DFT results

Calculations on I substituting for Te in La5Co2Te in Fmmm (1 in 4) with DFT (PBEsol) (remark: doubtful: the cells may differ in a second way, such as a distortion that only some of them made, so their differences needn't come from the stated change) yield a unit-cell parameter a of 11.15 Å, a b-axis length of 11.10 Å, a cell length c of 13.65 Å, an average nearest-neighbor distance at the 10-coordinate dopant site of 3.445 Å and a change in average atomic volume of 0.712 %. Calculations on the BaPtTe (11-20) surface in P6<sub>3</sub>/mmc (6.9 Å thick film) with hybrid DFT (HSE06) yield a computed E<sub>g</sub>^dir of 1.087 eV. With hybrid DFT (HSE06), we obtain for the CoNi<sub>2</sub>Pt<sub>3</sub> (010) surface in C2/m (8.0 Å thick film) a computed energy gap of 0.00 eV. Measurements on bulk TiO2 (brookite, Pbca) find a band gap of 3.2 eV. Calculations on the (010) surface of brookite TiO2 in Pbca (13.8 Å film) with hybrid DFT (HSE06) yield a computed energy gap of 3.84 eV. With DFT (r2SCAN), we obtain for the RuTi<sub>3</sub> (110) surface in P4/mmm (8.6 Å thick film) a D(E) averaged from about 0.2 eV below to about 0.2 eV above E<sub>F</sub> of 0.848 states/eV per atom. With r2SCAN+SOC, we obtain for C<sub>13</sub>F<sub>2</sub>Hf<sub>3</sub>Mo<sub>3</sub>Zr<sub>9</sub> in P1 (closely spaced dopants) a D(E) averaged from about 0.4 eV below to about 0.4 eV above E<sub>F</sub> of 0.321 states/eV per atom. With PET-MAD-S 1.6 (machine-learned potential), we obtain for a neutral missing W atom (VW) in C<sub>5</sub>Ti<sub>2</sub>WZr<sub>2</sub> in R3m (40-atom simulation cell, with respect to the elemental phases) an E<sub>form</sub> of 3.96 eV. With BLYP, we obtain for the Br<sub>6</sub>CrCs<sub>2</sub>Li (11-20) surface in P-3m1 (11.2 Å thick film) an ionization potential (IP) of 5.36 eV. Calculations on neutral As on the Nb site (AsNb) (site 1 of 6) in AsNb<sub>3</sub>P<sub>3</sub>Ta in Cm (32-atom supercell) with hybrid DFT (HSE06) yield a D(E) averaged from about 0.4 eV below to about 0.4 eV above E<sub>F</sub> of 0.253 states/eV per atom. Calculations on the AgBa<sub>2</sub> (010) surface in Pnma (7.1 Å thick film) with DFT (PBEsol) yield a work function Φ of 2.55 eV. With mBEEF, we obtain for Ga replacing Si (GaSi) in PdSiZr in Pnma (1 out of 8) a computed E<sub>LUMO</sub> − E<sub>HOMO</sub> of 0.000 eV. With hybrid DFT (HSE06), we obtain for Al<sub>4</sub>Cu<sub>4</sub>InSc<sub>4</sub>Sn<sub>3</sub> in Immm a cell volume per atom of 18.0 Å3/atom. Calculations on Ag<sub>5</sub>Pt<sub>4</sub> in I4/mmm with SevenNet-l3i5 (machine-learned potential) yield a formation energy of 0.07 eV/atom. With DFT (LDA), we obtain for Nb replacing Ir (NbIr) in rutile iridium dioxide (1 out of 8) a D(E) averaged from about 0.4 eV below to about 0.4 eV above E<sub>F</sub> of 0.422 states/eV per atom. With r2SCAN+SOC, we obtain for neutral Sn on the Ge site (SnGe) in ordered RuGe<sub>0.5</sub>Sn<sub>0.5</sub> in P4/mmm (32-atom supercell) a D(E) averaged from about 0.4 eV below to about 0.4 eV above E<sub>F</sub> of 0.282 states/eV per atom. With PBEsol+DMFT, we obtain for Cr<sub>5</sub>CsS<sub>8</sub> in C2/m (remark: not the ground state) a maximum dynamically screened moment of a d shell in the paramagnetic state of 3.114 Bohr magnetons and a highest instantaneous on-site magnetic moment of the d electrons of 3.329 Bohr magnetons. Calculations on Co<sub>7</sub>Ni<sub>5</sub>Pd<sub>2</sub> in P3m1 with OFR2 yield a D(E) averaged from about 0.4 eV below to about 0.4 eV above E<sub>F</sub> of 1.157 states/eV per atom, a near-E<sub>F</sub> spin polarization of -65.57 % and a largest on-site spin moment of 1.790 Bohr magnetons. Calculations on the Ba<sub>2</sub>Zn (101) surface in I4/mcm (8.2 Å thick film) with DFT (LDA) yield a D(E) averaged from about 0.2 eV below to about 0.2 eV above E<sub>F</sub> of 1.216 states/eV per atom. Calculations on As<sub>4</sub>CrRh<sub>3</sub> in Pm with DFT (r2SCAN) yield a computed energy gap of 0.00 eV. Calculations on WB<sub>2</sub> (tungsten diboride) in R-3m with BLYP yield a D(E) averaged from about 0.2 eV below to about 0.2 eV above E<sub>F</sub> of 0.303 states/eV per atom. With hybrid DFT (HSE06), we obtain for a neutral missing Sb atom (VSb) (site 2 of 2) in Al<sub>4</sub>AsPSb<sub>2</sub> in I-4 (40-atom supercell) a computed largest E<sub>g</sub> near the Fermi energy of 1.071 eV, a computed E<sub>LUMO</sub> − E<sub>HOMO</sub> of 0.000 eV, a net spin magnetization integrated over the cell of 1 Bohr magnetons and a largest on-site spin moment of 0.061 Bohr magnetons. Experiment gives bulk BaBi2O6 (P-31m) a band gap of 2.6 eV (powder, 295 K, diffuse reflectance). Calculations on the BaBi<sub>2</sub>O<sub>6</sub> (11-20) surface in P-31m (8.4 Å thick film) with DFT (PBEsol) yield a computed E<sub>g</sub>^dir of 1.012 eV. Calculations on neutral Ca on the Cr site (CaCr) in CaCrO<sub>7</sub>P<sub>2</sub> in P-1 (44-atom supercell) with DFT (r2SCAN) (remark: not the ground state) yield a net spin magnetization integrated over the cell of 12 Bohr magnetons and a largest on-site spin moment of 3.303 Bohr magnetons. Calculations on neutral Na on the Li site (NaLi) in LiNaPo in P4/nmm (24-atom supercell) with DFT (r2SCAN) yield an average outward relaxation of the first-neighbor shell around the defect of 0.104 Å and a max. displacement of host atoms of 0.104 Å.